Computed values

Q: What does r2SCAN+rVV10 give for Hf₂TeBr₆ (No. 12) (remark: the crystal is unstable)?
A: The reaction energy for loss of bromine as a solid is 1.31 eV/atom.

Task: estimate the r2SCAN+U result for Cu₂CoO₄ (No. 160).
Answer: magnetization M 0.57 μ_B/atom

Q: What does PBEsol+DMFT at 600 K with a fixed double counting, paramagnetic give for Fe2AlB2 (Cmmm)?
A: The energy gap from paramagnetic DMFT is 0.0 eV, the correlation-induced mass enhancement calculated with DMFT is 2.3, the DMFT Sommerfeld coefficient per mole of formula units is 27.5 mJ/(mol K²), the maximum root-mean-square z component of the instantaneous local moment in DMFT is 1.80 Bohr magnetons and the largest long-lived local moment along one axis in paramagnetic DMFT is 0.8 Bohr magnetons.
As measured, it has a band gap of 0 eV (metallic, no gap).

Q: What does r2SCAN give for Rh₄B (No. 63)?
A: The magnetization M is 0.00 μ_B/atom.

Q: What does HSE06 give for KReN₂ (No. 166)?
A: The theoretical band gap Eg is 0.46 eV.

Q: What does PBE give for KAlSi₃O₈ (No. 143) (compare: structure)?
A: The PBE-optimized volume is 15.33 Å³ per atom and the formation energy (DFT-PBE) is -2.780 eV/atom.
As measured, KAlSi3O8 (sanidine, C2/m) has a formation enthalpy of -3965.6 kJ/mol (298.15 K).

Q: What does HSE06 give for Ra₂ZnWO₆ (No. 225)?
A: The theoretical Eg^dir is 4.54 eV.

Task: estimate the r2SCAN result for Cs₂ClF₂ (No. 140).
Answer: mean atomic volume 30.6 Å³ per atom